Calculated properties

Task: estimate the HSE result for a neutral N vacancy (next to 2 Al and 2 In) in In2GaAl2N5 (space group I-4m2) (50-atom cell).
Answer: calculated widest gap near the Fermi level 2.464 eV and calculated gap between filled and empty levels 0.000 eV

Q: What does GGA-PBEsol give for the (010) SnGe4C surface (space group Cm) (film thickness 5.7 Å)?
A: The density of states within about 0.2 eV of the Fermi level is 0.505 states/eV per atom.

Task: estimate the HISS+SOC result for the (110) VNb5 surface (space group C2/m) (film thickness 6.1 Å).
Answer: work function 3.5 eV

Task: estimate the rSCAN result for the Hf_Ti defect in Ti2SiAs3 (space group P-4m2) (substitution level 1/8) (remark: doubtful: it includes the strain energy of another functional's geometry).
Answer: substitution energy -0.2 eV

Task: estimate the r²SCAN result for Y5Ru4Ga (space group P4/mmm).
Answer: calculated band gap 0.0 eV

Q: What does GGA-PBEsol give for TaAu2Cu (space group P4mm) (remark: without LO-TO splitting)?
A: The top optical phonon is 219 cm-1.

Experiment gives Ga3CuNd (I4mm) a = 4.191, c = 10.409 Å (200 K, diffraction).
Task: estimate the GGA-PBEsol result for Ga3CuNd (space group I4mm).
Answer: lattice constant a 4.175 Å, lattice constant c 10.36 Å, density 7.670 g/cm³, mean distance to the nearest neighbour 2.535 Å and shortest distance between two atoms 2.357 Å

Task: estimate the r²SCAN result for GaCo4V3 (space group Fmmm).
Answer: density 8.001 g/cm³, mean distance to the nearest neighbour 2.456 Å and mean distance from V to its 8 nearest neighbours 2.489 Å

Task: estimate the MS-B86bl result for Ti4CaO8 (space group R-3m).
Answer: density of states within about 0.4 eV of the Fermi level 0.487 states/eV per atom

Q: What does GFN1-xTB (tight binding) give for SnGeSi8 (space group Cm)?
A: The volume is 23 Å³/atom.

Q: What does GGA-PBEsol give for RhFe2Zr3 (space group P4/mmm) (remark: without LO-TO splitting)?
A: The top optical phonon is 239 cm-1.

Q: What does GGA-PBEsol give for a (100)-cut slab of Mn2HfP2 (around 8 Å in thickness, indices relative to the ordered structure's axes, outermost Mn exchanged for Re)?
A: The work function is 4.7 eV.

Q: What does SevenNet-0 (machine-learned potential) give for SnNiRhHf (space group F-43m)?
A: The volume is 17 Å³/atom.

Q: What does PBEsol+D3 give for Cd5SSe2Te2 (space group Cm) (remark: doubtful: it includes the strain energy of another functional's geometry)?
A: The energy of formation is -0.4 eV/atom.

Q: What does r²SCAN+rVV10 give for RhMnCl6 (space group C2) (remark: doubtful: the gap is so narrow that the bands may be inverted)?
A: The hole mass (harmonic mean over directions) is 2.716 m_e.

Task: estimate the r²SCAN result for the Bi_Sn defect (site 1 of 4) in SnSiGe2 (space group P3m1) (substitution level 1/12) (remark: doubtful).
Answer: net spin moment of the cell 0.424 μB and largest spin moment on one atom 0.050 μB

Q: What does SOGGA give for the (001) Zn2AgLa surface (space group Pnma) (film thickness 15.3 Å)?
A: The work function is 2.8 eV.

Q: What does r²SCAN+rVV10 give for Zn4Mg3Se7 (space group R3m)?
A: The energy of formation is -1.1 eV/atom.

Task: estimate the r²SCAN result for the (100) AlPt5 surface (space group C2/m) (film thickness 11.5 Å).
Answer: work function 5.4 eV

Q: What does optB88-vdW give for Rh substituting for Os in Li4OsH6 (space group R-3c) (1 in 4) (remark: doubtful)?
A: The net spin moment of the cell is 0.407 μB and the largest spin moment on one atom is 0.113 μB.

Q: What does r²SCAN+rVV10 give for the (100) Ni2YLa2B2N3 surface (space group I4/mmm) (film thickness 5.5 Å)?
A: The calculated band gap is 0.0 eV.

Q: What does r²SCAN give for PdNb (space group P4/mmm)?
A: The density of states within about 0.2 eV of the Fermi level is 0.800 states/eV per atom and the mean Fermi velocity is 5.142 10⁵ m/s.

Task: estimate the r²SCAN result for the V_Mg[0] defect (14-fold site) in SnAg2PdMg4 (space group R-3m) (supercell of 32 atoms).
Answer: density of states within about 0.4 eV of the Fermi level 0.284 states/eV per atom

Q: What does r²SCAN+rVV10 give for a 2D form of MnSeF (space group P3m1) (3-layer-thick film)?
A: The net moment is 1.3 μB/atom.